Calculated properties

IrCu6Al (R-3m, No. 166), -1% isotropic strain within the (0001) plane by LDA => volume per atom 12 Å³ per atom
HfTaSi (Ima2, No. 46), cell parameters taken from HfWSi by PBEsol => DOS within ~0.2 eV of EF 0.508 states/eV per atom, Drude plasma energy ħω_p averaged over directions 4.171 eV, direction-averaged ρλ 13.22 10⁻¹⁶ Ω m²
Cu2BrI (R3m, No. 160) by GFN1-xTB (tight binding) => effective mass of electrons 0.24 mₑ
InGaAsSb (Pmm2, No. 25), cell parameters taken from InGaPSb by PBEsol => calculated band gap Eg 0.0 eV
CaCu5-type LaCo5 (P6/mmm, No. 191), under an applied pressure of 12 GPa by PBE => DOS within ~0.2 eV of EF 1.507 states/eV per atom, DOS spin polarization near EF -79.03 %, maximum site-projected spin moment 1.474 μ_B [lab value: LaCo5 (P6/mmm) at ambient pressure: ordered moment 1.76 μB (for Co, 293 K, time-of-flight neutron powder diffraction)]
Li2IrOsO6 (R-3, No. 148), -2% isotropic strain within the (0001) plane by PBE => DOS within ~0.2 eV of EF 0.442 states/eV per atom, energy difference ΔE with respect to the unstrained lattice 5.986 meV atom⁻¹, half-trace of the in-plane stress tensor (compression negative) -4.544 GPa
Sc2InGaO6 (P-6m2, No. 187) by PBEsol => lattice constant a 3.402 Å, c lattice constant 11.87 Å, crystal density 5.173 g/cm3, mean NN distance 2.028 Å, min. O–1NN distance 1.910 Å, longest O–neighbour distance in the first coordination sphere 2.182 Å
Fe2CoPd (P4/mmm, No. 123) by CHGNet 0.3.0 (machine-learned potential) => volume per atom 13 Å³ per atom
Mg2CoGe2O7 (P-421m) by PBE+U => ΔHf -2.1 eV per atom
WMo2CrN4 (P-3m1, No. 164) by r²SCAN => calculated band gap Eg 0.0 eV
YGa4N5 (Immm, No. 71) by PBE => hole conductivity effective mass (directional harmonic mean) 0.298 mₑ
trigonal Se, +1.6% isotropic strain within the (0001) plane by optB88-vdW => lowest zone-centre optic mode frequency (negative when imaginary) 111.4 cm^-1
ScPb2NbO6 (Amm2, No. 38), +2% biaxial strain parallel to (001), zero out-of-plane strain by PBEsol => lowest zone-centre optic mode frequency (negative when imaginary) 38.76 cm^-1, mean clamped-ion dielectric constant 6.148, orientationally averaged refractive index in the long-wavelength limit 2.480
TiCoNi2Al2 (Amm2), +1.6% uniaxial strain along [010] by r²SCAN => volume per atom 12 Å³ per atom
V2MnNi3Ga2 (Pn-3m, No. 224) by PBE => maximum site-projected spin moment 0.000 μ_B
YSc4N5 (I4/m, No. 87) by PBEsol (remark: without LO-TO splitting) => highest-frequency Γ mode without LO–TO splitting 567 cm^-1
Mn2SeSO8 (Amm2, No. 38), +2% isotropic strain within the (001) plane by PBE => volume per atom 13 Å³ per atom
PtNi3GeSi3 (Pm, No. 6), under an applied pressure of 3 GPa by PBE => DOS within ~0.2 eV of EF 0.297 states/eV per atom
Cd2ZnTe3 (P3m1, No. 156) by PBEsol => Voigt–Reuss–Hill shear modulus 16.34 GPa, VRH Young's modulus 43.57 GPa, second-order elastic constant C11 68.01 GPa, second-order elastic constant C12 31.50 GPa, second-order elastic constant C13 29.18 GPa
P2S5 (Fdd2, No. 43) by BLYP (remark: doubtful: it includes the strain energy of another functional's geometry) => ΔHf 0.0 eV per atom [lab value: P4S10 (P-1): formation enthalpy -364 kJ/mol (298 K)]
TiSiC2 (P6_3mc, No. 186), +3% isotropic strain within the (0001) plane by RPBE => effective mass of electrons 0.45 mₑ
W2MoN3 (Amm2, No. 38), +3% isotropic strain within the (010) plane by PBE => volume per atom 11 Å³ per atom
orthorhombic weberite Na2CoFeF7 by r²SCAN => maximum site-projected spin moment 4.260 μ_B
rocksalt TiN, under an applied pressure of 12 GPa by PET-OMAD-S (machine-learned potential) => volume per atom 9 Å³ per atom [lab value: TiN (Fm-3m) at ambient pressure: volume 9.49 Å³/atom (diffraction)]